With rVV10, we obtain for the mercury lead sulfide HgPbS2 (No. 115) (at a pressure of 0.5 GPa) (remark: without LO-TO splitting) a top optical phonon of 243 cm⁻¹.
Calculations on intermetallic V2CrFe (No. 225) with HISS yield a calculated band gap of 0.0 eV.
With LDA, we obtain for Sn4CGe3 (No. 38) a density of states within about 0.2 eV of the Fermi level of 0.242 states/eV per atom.
With HSE06, we obtain for the lithium nickel silicide LiNi2Si (No. 225) an energy of formation of -0.5 eV per atom.
Calculations on intermetallic Sr2Y (No. 139) with HISS (remark: doubtful: the average over energy may be far from the value at the Fermi level itself, and can even change the other way) yield a density of states within about 0.2 eV of the Fermi level of 1.401 states/eV per atom.
With GGA-PBEsol, we obtain for Ba2MgCd3Ge4 (C222) (remark: without LO-TO splitting) a top optical phonon of 238 cm⁻¹.
With PBEsol+D3, we obtain for the potassium gold hydride K2AuH5 (No. 107) (remark: without LO-TO splitting) a top optical phonon of 2023 cm⁻¹.
With r2SCAN+SOC, we obtain for intermetallic Mg6Ag2Pd (No. 164) (cell parameters taken from Mg6Rh2Pd) a calculated band gap of 0.0 eV.
Calculations on SiGe (P63mc) with r²SCAN yield a lowest optical phonon at the zone centre (negative if imaginary) of 67.58 cm⁻¹.
Calculations on BaSrPH (No. 186) with mBJ yield a mean electron mass of 1.58 electron masses.
With HSE06, we obtain for ordered Ba0.5Ca0.5ZnIn (No. 164) an energy of formation of -0.4 eV per atom.
Calculations on GaAl5Sb3As3 (No. 156) with PET-OMAD-S (machine-learned potential) yield an elastic constant C44 of 25.41 GPa, a Poisson's ratio (Hill average) of 0.279, a Vickers hardness (empirical estimate) of 4.394 GPa, a longitudinal speed of sound in a polycrystal of 4.728 km/s, a transverse speed of sound in a polycrystal of 2.618 km/s and an elastic Debye temperature of 293.5 K.
With LDA, we obtain for the rubidium strontium cadmium arsenide Rb2SrCdAs2 (No. 115) (remark: doubtful) a hole mass (harmonic mean over directions) of 0.861 m_e.
With r2SCAN+rVV10, we obtain for ordered HgSn0.5Si0.5As2 (No. 82) an energy of formation of 0.0 eV per atom.
Calculations on intermetallic AuPb (No. 11) with HSE06 (remark: doubtful: it includes the strain energy of another functional's geometry) yield an energy of formation of -0.1 eV per atom.
Measurements on Au3In (Pmmn) find a volume of 17.98 Å³/atom (diffraction). Calculations on intermetallic Au3In (No. 123) with GGA-PBEsol yield a volume of 18 Å³ per atom.
Calculations on scheelite-type CaMoO4 (+1% uniaxial strain parallel to [001]) with r²SCAN yield an energy relative to the unstrained cell of 0.431 meV/atom and a uniaxial stress, positive in tension of 1.058 GPa.
With rVV10, we obtain for ordered HfMoS0.5Se2.5Te (No. 6) an energy of formation of -0.7 eV per atom.
Calculations on the potassium rubidium zinc arsenide K3RbZnAs2 (No. 160) with GGA-PBEsol yield a mean electron mass of 0.23 electron masses.
Calculations on Pt3Te2 (R32) with MS-B86bl yield an energy of formation of -0.3 eV per atom.
Calculations on Ga4CN2O (I-42m) with BLYP yield a calculated band gap of 1.3 eV.
With HISS, we obtain for intermetallic HfPdAgGa (No. 216) a density of states within about 0.2 eV of the Fermi level of 0.258 states/eV per atom and a mean Fermi velocity of 7.084 10⁵ m/s.
With GGA-PBEsol, we obtain for InAl2P2Sb (Imm2) a lowest optical phonon at the zone centre (negative if imaginary) of 56.73 cm⁻¹, a mean lattice thermal conductivity at 300 K of 19.12 W/(m K) and a mean lattice thermal conductivity at 300 K with a single isotope of each element of 19.22 W/(m K).
With LDA, we obtain for ordered Zr0.5Ti0.5Te2 (No. 10) (biaxially strained by +2.4% in the (100) plane) a density of states within about 0.2 eV of the Fermi level of 0.410 states/eV per atom, an energy relative to the unstrained cell of 9.158 meV/atom and a mean in-plane stress, positive in tension of 2.258 GPa.
Calculations on intermetallic LiTiZnGa (No. 47) with vdW-DF-cx yield a volume of 15 Å³ per atom.
In experiments on unstrained MnCo2Al (Fm-3m), the saturation moment per atom is 1.002 μB (polycrystal, 4.2 K, magnetisation at 70 kOe). With WC, we obtain for intermetallic MnCo2Al (No. 225) (biaxially strained by +0.8% in the (001) plane) a net moment of 1.0 μB per atom.
With GGA-PBEsol, we obtain for ordered Cs0.5K0.5C4N3 (No. 8) an elastic Debye temperature of 175.3 K.
Calculations on intermetallic SrHgSn (No. 186) (+2% uniaxial strain parallel to [0001]) with PET-MAD-S 1.6 (machine-learned potential) (remark: without LO-TO splitting) yield a top optical phonon of 132 cm⁻¹.
With PBEsol+D3, we obtain for SOBr2 (No. 11) (remark: doubtful: it relaxed to a cell whose proportions differ from the given one's by over 8%) a calculated band gap of 2.0 eV.
With rMS-RPBEl, we obtain for SrMg5 (F-43m) a density of states within about 0.2 eV of the Fermi level of 0.507 states/eV per atom.
Calculations on chalcopyrite BeGeAs2 with HSE06 yield a density of 4.874 g/cm³, a mean distance to the nearest neighbour of 2.298 Å, a lattice constant a of 5.395 Å, a lattice constant c of 10.84 Å and a mean distance from Be to its 4 nearest neighbours of 2.253 Å.
Calculations on intermetallic Hf4Mn (No. 87) with r2SCAN+rVV10 yield a density of states within about 0.2 eV of the Fermi level of 0.841 states/eV per atom.